formula & symmetry & system & expt. & theory & remark & result \\
\hline
As$_4$EuNa$_5$Nb & Cc, no. 9 & - & - & PBE+U & - & lattice constant a 9.570 Å; lattice constant b 16.59 Å; lattice constant c 7.544 Å; β of the conventional cell 90.80 ° \\
C$_2$HfTa & Pm, no. 6 & - & - & SCAN & doubtful: it includes the strain energy of another functional's geometry & energy of formation -0.91 eV/atom \\
Bi$_3$Sb & Cm, no. 8 & +2.25% uniaxial strain along [100] & - & DFT-PBE & - & volume 36.1 Å³/atom \\
Ag & Fm-3m & - & volume = 17.05 Å³/atom (293 K, diffraction) & PET-OMat-S (machine-learned potential) & - & volume 17.9 Å³/atom \\
O$_6$Si$_2$Ti & C2, no. 5 & -1.5% biaxial strain in the (001) plane & - & HSEsol & - & calculated smallest direct gap 6.034 eV \\
KPtS6I & P312 & -1.5% biaxial strain in the (10-10) plane & - & DFT-PBE & - & density of states within about 0.2 eV of the Fermi level 0.819 states/eV per atom \\
ordered Hg$_{0.5}$Zn$_{0.5}$Se & P3m1, no. 156 & - & - & DFT-PBEsol & - & lowest optical phonon at the zone centre (negative if imaginary) 28.33 cm⁻¹ \\
IrRu$_6$ & P-3m1, no. 164 & - & - & DFT-PBEsol & - & volume 13.4 Å³/atom \\
zinc-blende gallium nitride & F-43m, no. 216 & +1% biaxial strain in the (001) plane & unstrained GaN (zincblende, F-43m): static permittivity = 9.3 & DFT-PBEsol & - & static permittivity 10.7 \\
AlMo$_6$Pt & Pm-3, no. 200 & -3% uniaxial strain along [110] & - & DFT-PBEsol & - & volume 14.9 Å³/atom \\
SSeW & P-3m1, no. 164 & -1.2% uniaxial strain along [1-100] & SSeW (Janus 2H-type monolayer, P3m1): highest zone-centre phonon = 423 cm⁻¹ (monolayer, 10 K, Raman) & PBE+D3(BJ) & without LO-TO splitting & top optical phonon 424 cm-1 \\
BN & P63/mmc & +2.4% biaxial strain in the (0001) plane & unstrained BN (P63/mmc): volume = 9.04 Å³/atom (diffraction) & optB88-vdW & - & volume 9.4 Å³/atom \\
NiPt$_3$Si$_8$ & Cmmm, no. 65 & at 5 GPa & - & optB88-vdW & - & volume 15.4 Å³/atom \\
Cd$_3$SeTe$_2$ & Cm, no. 8 & -0.5% uniaxial strain along [001] & - & MACE-MPA-0 (machine-learned potential) & - & volume 34.4 Å³/atom \\
ordered GaSe$_{0.75}$S$_{0.25}$ & P3m1, no. 156 & -1.2% biaxial strain in the (0001) plane & - & GW (G0W0 from PBE) & - & calculated smallest direct gap 2.116 eV \\
Ti3NbN4 & P4/mmm & +2.4% uniaxial strain along [110] & - & GFN1-xTB (tight binding) & - & volume 8.6 Å³/atom \\
EuZnS2 & R-3m & - & - & DFT-PBE & - & net moment 1.75 μB/atom \\
In$_2$IrLi & Fm-3m, no. 225 & - & a = 6.464 Å (diffraction) & DFT-PBE & - & lattice constant a 6.538 Å; density 10.19 g/cm³; mean distance to the nearest neighbour 2.831 Å \\
GaLi$_2$Mn$_3$O$_8$ & R-3m, no. 166 & at 8 GPa & - & SevenNet-l3i5 (machine-learned potential) & - & volume 9.8 Å³/atom \\
ordered Sn$_{0.5}$Si$_{2.5}$Ge$_2$C & Cm, no. 8 & +1.6% uniaxial strain along [100] & - & GFN1-xTB (tight binding) & - & calculated band gap 0.00 eV \\
MnFeCoNi & P2/m & -0.75% biaxial strain in the (001) plane & unstrained MnFeCoNi (fcc, Fm-3m): saturation moment per atom = 0.19 μB (as-cast, not at 0 K) & DFT-PBE & - & net moment 1.22 μB/atom \\
Ge$_4$Ni$_2$PdPt & Pm, no. 6 & - & - & PET-OMat-S (machine-learned potential) & - & energy of formation -0.34 eV/atom \\
potassium hexachlorostannate & Fm-3m, no. 225 & +1.2% uniaxial strain along [110] & - & GW (G0W0 from PBE) & - & calculated smallest direct gap 4.675 eV \\
Ag$_6$CuLiO$_4$ & C2, no. 5 & -2% biaxial strain in the (010) plane & - & MACE-MPA-0+D3(BJ) (machine-learned potential) & doubtful & volume 13.9 Å³/atom \\
Cr$_2$CsP$_2$ & I4/mmm, no. 139 & - & - & PET-OMat-S (machine-learned potential) & - & volume 23.9 Å³/atom \\
ClCo$_2$P & P-4m2, no. 115 & - & - & PET-OMat-S (machine-learned potential) & - & shear modulus (Hill average) 28.61 GPa; Young's modulus (Hill average) 76.34 GPa; elastic constant C11 97.55 GPa; elastic constant C12 40.46 GPa; elastic constant C13 56.57 GPa; elastic constant C33 263.1 GPa \\
ordered RuGe$_{0.5}$Si$_{0.5}$ & Pmc2$_1$, no. 26 & on the lattice of Ni2GeSi & - & DFT-PBE & - & density of states within about 0.2 eV of the Fermi level 0.711 states/eV per atom \\
NiW & P4/mmm & on the lattice of NiFe & - & WC & - & density of states within about 0.2 eV of the Fermi level 0.813 states/eV per atom; mean Fermi velocity 4.966 10⁵ m/s; largest spin moment on one atom 0.000 μB \\
Co3Ni5B4 & Amm2 & - & - & MACE-MPA-0 (machine-learned potential) & - & volume 8.8 Å³/atom \\
GeS & - & sheet, on the lattice of GeSe & - & DFT (LDA) & - & calculated band gap 1.55 eV \\
4H-SiC & P63mc & +4.5% biaxial strain in the (0001) plane & unstrained SiC (4H, P63mc): band gap = 3.26 eV (indirect) & HSE06@PBE & - & calculated band gap 2.76 eV \\
Gd$_7$Li$_4$Si$_{10}$Zn$_4$ & Cmmm, no. 65 & - & - & PBE+U & - & energy of formation -0.54 eV/atom \\